First-principles data

According to GGA-PBEsol, cubic Ni2InGe (Fm-3m, #225) (remark: without LO-TO splitting) has a highest phonon wavenumber at q = 0 (without LO–TO splitting) of 190 cm⁻¹. According to GGA-PBEsol, AgCuN (P63/mmc) has a formation energy per atom of 0.75 eV/atom. According to r2SCAN+D3(BJ), trigonal WNbSe2Te2 (P3m1, #156) has a theoretical density of 8.035 g/cm³, an average nearest-neighbour interatomic distance of 2.631 Å, a lattice parameter a of 3.489 Å, a lattice parameter c of 13.53 Å and a mean Nb-site bond distance (CN = 6) of 2.681 Å. At the HSE03 level, beta-NaFeO2-type MgSiN2 (+2.4% [010] uniaxial strain) shows a calculated minimum direct band gap of 5.583 eV. When MgSiN2 (Pna21) is measured, the smallest direct gap is 6.35 eV (film, optical transmittance). According to AM05, tetragonal Ca3Zr3Sn2C2 (P-4m2, #115) has a N(E) within ~0.2 eV of EF of 0.501 states/eV per atom. At the LDA level, an isolated sheet of BiSbIBr5 (remark: doubtful) shows an ionization potential (IP) of 7.05 eV. According to PBE+D3, rhombohedral InGaS2 (R3m, #160) has a B0 of 32 GPa. At the GGA-PBEsol level, PdAu (Fd-3m) shows a V/N of 15.9 Å³ per atom. At the PET-OMat-S (machine-learned potential) level, monoclinic PtPd5Ge2Si (Pm, #6) shows a formation energy per atom of -0.56 eV/atom. According to PW91, hexagonal InFeO3 (P63/mmc, #194) has a magnetic moment per atom of 0.93 Bohr magnetons per atom. According to GGA-PBEsol, monoclinic Na4AuBiS4 (C2/m, #12) (-1.2% [010] uniaxial strain) has a N(E) within ~0.2 eV of EF of 0.421 states/eV per atom, an elastic strain energy of 0.846 meV per atom and an axial stress under uniaxial loading (tensile positive) of -0.745 GPa. According to GGA-PBE, rhombohedral MgCdSn2O6 (R3, #146) (under an applied pressure of 6 GPa) has a volumetric strain of -4.188 %. At the GGA-PBE level, InGaAsSb (R3m) (remark: without LO-TO splitting) shows a highest phonon wavenumber at q = 0 (without LO–TO splitting) of 207 cm⁻¹. According to r²SCAN, MgFeO2 (Pmmm) (+1% biaxial strain in the (001) plane) has a magnetic moment per atom of 0.00 Bohr magnetons per atom. According to PET-OMat-S (machine-learned potential), Rh2Co3Al5 (P-6m2) has a lowest optical phonon frequency at Γ (imaginary shown as negative) of 31.38 cm⁻¹. At the PET-MAD-S 1.6 (machine-learned potential) level, orthorhombic HfZrH4 (Imma, #74) (remark: doubtful: it relaxed to a cell whose proportions differ from the given one's by over 8%) shows a polycrystalline transverse sound velocity of 1.720 km s⁻¹ and a Debye temperature ΘD from the average sound velocity of 278.4 K. According to PET-MAD-S 1.6 (machine-learned potential), GeSi5C2 (R3m) has a formation energy per atom of 0.30 eV/atom. At the LDA+U level, cubic perovskite KNiF3 (Pm-3m) (+1.5% biaxial strain in the (001) plane) (remark: not the ground state; without LO-TO splitting) shows a highest phonon wavenumber at q = 0 (without LO–TO splitting) of 517 cm⁻¹. When unstrained KNiF3 (Pm-3m) is measured, the highest zone-centre phonon is 448 cm⁻¹ (at room temperature, by infrared reflectivity). At the BLYP level, monoclinic WPtPd2Si4 (Pm, #6) shows a V/N of 16.3 Å³ per atom. According to r²SCAN, rhombohedral GaAlO3 (R3, #146) has a formation energy per atom of -2.61 eV/atom. At the GFN1-xTB (tight binding) level, trigonal WMoS3Se (P3m1, #156) shows a calculated minimum direct band gap of 0.930 eV. According to r²SCAN, cubic PrAu2Cd (Fm-3m, #225) (under biaxial strain of +2.25% in the (001) plane) (remark: not the ground state) has a magnetic moment per atom of 0.61 Bohr magnetons per atom. At the r²SCAN level, TiTaWSi6 (P2) (+1.5% uniaxial strain along [001]) shows a calculated bandgap energy of 0.00 eV. At the GGA-PBE level, tetragonal MgIn3 (P4/mmm, #123) (starting from the P4/mmm structure) shows a formation energy per atom of -0.04 eV/atom. According to GGA-PBE, tetragonal SrAl4 (I4/mmm, #139) (+1.5% [001] uniaxial strain) (remark: without LO-TO splitting) has a highest phonon wavenumber at q = 0 (without LO–TO splitting) of 350 cm⁻¹. At the r2SCAN+rVV10 level, SrTiO3 (P4mm) (remark: doubtful) shows a calculated bandgap energy of 2.24 eV. Measurements on SrTiO3 (Pm-3m) find a band gap of 3.2 eV (powder, photoelectrochemical photocurrent spectrum). At the GGA-PBEsol level, rhombohedral CsBrF6 (R-3, #148) (under uniaxial strain of -2.25% in the [0001] direction, other dimensions fixed) (remark: without LO-TO splitting) shows a highest phonon wavenumber at q = 0 (without LO–TO splitting) of 552 cm⁻¹. Experimentally, unstrained CsBrF6 (R-3) has a highest zone-centre phonon of 562 cm⁻¹ (powder, Raman). At the PET-MAD-S 1.6 (machine-learned potential) level, tetragonal Ag2CdSnTe4 (I-42m, #121) (under an applied pressure of 1 GPa) shows a V/N of 33.3 Å³ per atom. According to revPBE, cubic PbZrO3 has a V/N of 15.0 Å³ per atom. Experiment gives PbZrO3 (Pbam) a volume of 14.25 Å³/atom (300 K, diffraction). At the GGA-PBEsol level, trigonal Si2CGe (P3m1, #156) shows a N(E) within ~0.4 eV of EF of 0.214 states/eV per atom. According to PBE+U, monoclinic Rb6Mn2O5 (C2/m, #12) has a V/N of 24.4 Å³ per atom. According to PBE+U, orthorhombic MnZn3Cr8O16 (C222, #21) has a max. atomic spin moment ms of 4.570 Bohr magnetons.